NbGa3 in I4/mmm by GGA-PBE (remark: doubtful) -> Drude plasma energy (mean over directions) 2.195 eV, Drude plasma energy (in the basal plane) 2.129 eV, resistivity times mean free path, ρλ (in the basal plane) 55.11 10⁻¹⁶ Ω m²
BiSbTe3 in C2 by PET-MAD-S 1.6 (machine-learned potential) (remark: doubtful: it relaxed to a cell whose proportions differ from the given one's by over 8%) -> formation energy -0.11 eV per atom
TaSi3C2Ge2 in P3m1 by rVV10 -> volume 15.7 Å³ per atom
Pb2MnCa in I-4m2, ε_biax = -1% in the (001) plane by SevenNet-l3i5 (machine-learned potential) -> energy relative to the unstrained cell 0.894 meV/atom, mean in-plane stress, positive in tension -0.533 GPa
Cr2WTaP4 in Amm2 by r²SCAN -> lattice constant a 3.164 Å, lattice constant b 6.261 Å, lattice constant c 11.06 Å, density 8.980 g/cm³, mean distance to the nearest neighbour 2.375 Å, shortest distance from P to its first shell of neighbours 2.339 Å
IrCo3 in Cmmm, -1.5% biaxial strain in the (001) plane by GGA-PBEsol -> density of states within about 0.2 eV of the Fermi level 1.387 states/eV per atom, mean Fermi velocity 3.141 10⁵ m/s, spin polarisation near the Fermi level -20.32 %, largest spin moment on one atom 1.688 μB, energy relative to the unstrained cell 7.529 meV/atom, mean in-plane stress, positive in tension -7.327 GPa
Zr9Fe6CoIn14 in Fm-3m by GGA-PBE -> largest spin moment on one atom 0.010 μB
beta-ZnPd in P4/mmm by PET-OMat-S (machine-learned potential) -> formation energy -0.57 eV per atom
skutterudite IrSb3, -2.4% axial strain in the [111] direction by revTPSS -> theoretical band gap 0.22 eV
Sn2Cu3Ag3 in Pmm2, ε_biax = +2% in the (001) plane by GGA-PBEsol -> longest distance from Ag to its first shell of neighbours 3.078 Å, strain normal to the (001) plane -2.629 %
Au3In3Sb2 in Pmm2 by TPSS -> density of states within about 0.2 eV of the Fermi level 0.449 states/eV per atom
Ni2HfSi2 in I4/mmm by r²SCAN -> density of states within about 0.2 eV of the Fermi level 0.492 states/eV per atom
VTi3Si4 in Pmmm, ε_biax = -3% in the (010) plane by GGA-PBE -> density of states within about 0.2 eV of the Fermi level 0.643 states/eV per atom, energy relative to the unstrained cell 25.14 meV/atom, mean in-plane stress, positive in tension -10.36 GPa
ordered Ca2AsCl0.2Br0.8 in R-3m by GGA-PBEsol -> electron effective mass 0.43 electron masses
NbScB2 in Pmc2_1 by MACE-MPA-0 (machine-learned potential) -> bulk modulus 165 GPa
PdPtW in Imm2 by EAM (force field) -> volume 16.1 Å³ per atom
BiRbO2 in R-3m by PBE+D3(BJ) (remark: doubtful: it includes the strain energy of another functional's geometry) -> formation energy -1.34 eV per atom
MnLaO3 in Pm-3m, external pressure of 9 GPa by LDA -> magnetic moment 0.64 μB per atom
TiC in P6_3mc by MACE-MPA-0 (machine-learned potential) -> volume 11.2 Å³ per atom; vs experiment: TiC (Fm-3m): volume = 10.13 Å³/atom (diffraction)
TaGa in Cmmm by GGA-PBEsol -> formation energy -0.17 eV per atom
ordered Ba0.5Sr0.5TiO3 in Fm-3m, +1.5% axial strain in the [111] direction by PET-OMat-S (machine-learned potential) -> volume 12.8 Å³ per atom
ordered In0.5Ga0.5ClBr in C2/m, ε_biax = +2% in the (100) plane by rev-vdW-DF2 -> lattice constant a 11.47 Å, lattice constant b 3.776 Å, lattice constant c 8.335 Å, density 4.161 g/cm³, mean distance to the nearest neighbour 2.613 Å, shortest distance from In to its first shell of neighbours 3.282 Å
GaAlBN3 in P3m1, at 10 GPa by GGA-PBE -> electron effective mass 0.41 electron masses
FeSi-type BeAu by GGA-PBE -> volume 13.1 Å³ per atom; vs experiment: volume = 12.71 Å³/atom (diffraction)
SnSc2SiO7 in Cm by GGA-PBE -> volume 13.3 Å³ per atom
ε-FeSi, -0.8% axial strain in the [111] direction by GW (G0W0@PBEsol) (remark: doubtful: the gap is so narrow that the bands may be crossed or inverted) -> theoretical band gap 0.13 eV; vs experiment: unstrained FeSi (B20, P213): band gap = 0.05 eV (at low temperature, approximate)
rhodochrosite (MnCO3), ε_biax = -0.5% in the (10-10) plane by SCAN -> magnetic moment 0.00 μB per atom
PbMgSSe in R3m by HSE06 -> theoretical smallest direct gap 1.747 eV
ordered Ge2.5Si0.5N4 in I-4 by r²SCAN+rVV10 -> theoretical smallest direct gap 2.606 eV
ZrHfSiN3 in P3m1 by SevenNet-l3i5 (machine-learned potential) -> bulk modulus 227 GPa
2H-GaAs by r²SCAN (remark: without LO-TO splitting) -> highest zone-center phonon 265 cm⁻¹; vs experiment: GaAs (P63mc): highest zone-centre phonon = 267 cm⁻¹ (nanostructure, Raman scattering at room temperature)
Pd10YNa in P6/mmm by GGA-PBEsol -> volume 17.2 Å³ per atom